DFT results

Compound	Symmetry	System	Functional	Remark	Result	experiment
PdF2-type CoF$_2$	-	neutral vacancy on the cobalt sublattice, 24-site supercell, μ_F at the F-rich limit	r²SCAN	not the ground state; doubtful: the run may have ended in a false, metastable or unconverged electronic or spin state	E$_{form}$ -6.32 eV	-
yttrium rhodium germanide Y$_2$Rh$_3$Ge	R-3m, no. 166	calcium-on-yttrium substitution, 1/8 substitution	HSE12s	-	density of states N(E) averaged over approximately E$_F$ ± 0.4 eV 0.410 states/eV per atom	-
titanium sulfide Ti$_2$S$_3$	P-31c, no. 163	neutral sulfur self-interstitial, supercell of 40 atoms	r²SCAN	-	density of states N(E) averaged over approximately E$_F$ ± 0.4 eV 0.509 states/eV per atom	-
Li4SSe	P4/mmm	P substituting for S, 1 in 4	GGA-PBEsol	-	computed widest DOS gap near the Fermi level E$_F$ 1.880 eV; computed energy gap between occupied and unoccupied states 0.000 eV	-
TiRu2Ge	Fm-3m	-	r²SCAN	-	lattice parameter a 6.039 Å; volumetric mass density 9.730 g/cm³; average distance from each atom to its closest neighbor 2.615 Å; shortest interatomic distance d$_{min}$ 2.615 Å	a = 6.034 Å (polycrystal, 300 K, powder X-ray diffraction)
lead titanium oxide PbTiO$_3$	P2$_1$/m, no. 11	antimony-on-lead substitution, 1/6 substitution	DD-RSH-CAM	-	computed energy gap between occupied and unoccupied states 2.795 eV; total magnetic moment per cell 1 μB; largest on-site spin moment 0.728 μB	-
MnP-type ZrTe(110) surface	-	6.7 Å thin film	GGA-PBEsol	doubtful: the cells may differ in a second way, such as a distortion that only some of them made, so their differences needn't come from the stated change	vacuum work function 3.78 eV	-
gold tin antimonide AuSnSb	P2$_1$3, no. 198	-	PET-OMat-S (machine-learned potential)	-	V/N 25.7 Å^3/atom	-
S1 Se7 Zn8	P3m1, no. 156	neutral vacancy on the selenium sublattice (site 7 of 7), supercell size: 48 atoms, reference: pure elements	r²SCAN+D3(BJ)-ATM	doubtful: it includes the strain energy of another functional's geometry	E$_{form}$ 4.06 eV	-
strontium calcium oxide SrCaO$_2$	P4/mmm, no. 123	neutral vacancy on the oxygen sublattice (next to 4 Ca and 2 Sr), supercell of 32 atoms	r²SCAN	-	average displacement of first-nearest-neighbor atoms away from the defect site 0.072 Å; maximum host-atom displacement 0.108 Å	-
SrMg$_6$Zn$_4$ intermetallic	P-6m2, no. 187	calcium-on-magnesium substitution (12-fold site), 1/18 substitution	r²SCAN	-	substitution energy E$_{sub}$ 0.10 eV	-
IrCo$_2$AgAl$_4$ intermetallic	R-3m, no. 166	-	HSE	-	density of states N(E) averaged over approximately E$_F$ ± 0.2 eV 0.514 states/eV per atom	-
BaLa5S8	I-4	neutral La vacancy (site 1 of 2), 28-atom cell, from the pure elements	MS1	doubtful: it includes the strain energy of another functional's geometry	E$_{form}$ 3.95 eV	-
platinum sulfide PtS$_2$	Pbca, no. 61	two-dimensional crystal, 1-layer-thick film	SCAN+rVV10	-	VBM depth below vacuum 5.92 eV	-
Sc2Rh3Sn2	R3m	Si substituting for Sn (11-fold site), 1 in 8	r²SCAN	-	substitution energy E$_{sub}$ 0.23 eV	-
LiUN2	I41/amd	-	PBEsol+D3(BJ)	-	density of states N(E) averaged over approximately E$_F$ ± 0.2 eV 0.771 states/eV per atom; spin polarization near E$_F$ 95.38 %; largest on-site spin moment 0.796 μB	-
vanadium selenide V$_3$Se$_4$	C2/m, no. 12	-	LDA	not the ground state	magnetic moment 0.27 Bohr magnetons per atom	-
Fe$_3$PtNi$_3$ intermetallic	I4mm, no. 107	-	PET-OMat-S (machine-learned potential)	doubtful: it relaxed to a cell whose proportions differ from the given one's by over 8%	E$_f$ -0.04 eV/atom	-
yttrium manganese iridium silicide Y$_2$MnIr$_4$Si$_3$	P-4m2, no. 115	neutral vacancy on the iridium sublattice (site 1 of 3), supercell size: 30 atoms, reference: pure elements	r²SCAN	not the ground state	E$_{form}$ 2.75 eV	-
B2 F8 Mg1	C2/m, no. 12	two-dimensional crystal, 1-layer-thick film	LDA	-	conduction band minimum below the vacuum level 2.30 eV	-
Ti$_3$MoCu$_2$ intermetallic	P4/mmm, no. 123	-	GGA-PBEsol	-	lattice parameter a 3.143 Å; unit-cell edge length c 8.780 Å; volumetric mass density 7.020 g/cm³; average distance from each atom to its closest neighbor 2.638 Å; average bond length from Mo to its 8 closest atoms 2.651 Å	-
copper silicide Cu$_8$Si	I4/mmm, no. 139	-	PET-OMat-S (machine-learned potential)	-	elastic modulus C$_{44}$ 76.86 GPa; VRH Poisson's ratio 0.346; isotropic aggregate V$_P$ 5.012 km/s; transverse acoustic velocity v$_T$ in polycrystalline form 2.430 km/s; Debye temperature Θ$_D$ from the average sound velocity 356.5 K	-
gallium aluminum nitride GaAl$_3$N$_4$	Cc, no. 9	germanium-on-gallium substitution, 1/4 substitution	HSE	-	computed widest DOS gap near the Fermi level E$_F$ 4.167 eV; computed energy gap between occupied and unoccupied states 0.000 eV	Al0.75Ga0.25N (alloy, wurtzite, P63mc): band gap 5.25 eV (film, 300 K, deep-UV photoluminescence)
TaNb$_3$Ru$_{12}$ intermetallic	Im-3m, no. 229	-	r²SCAN	-	computed band gap E$_g$ 0.00 eV	-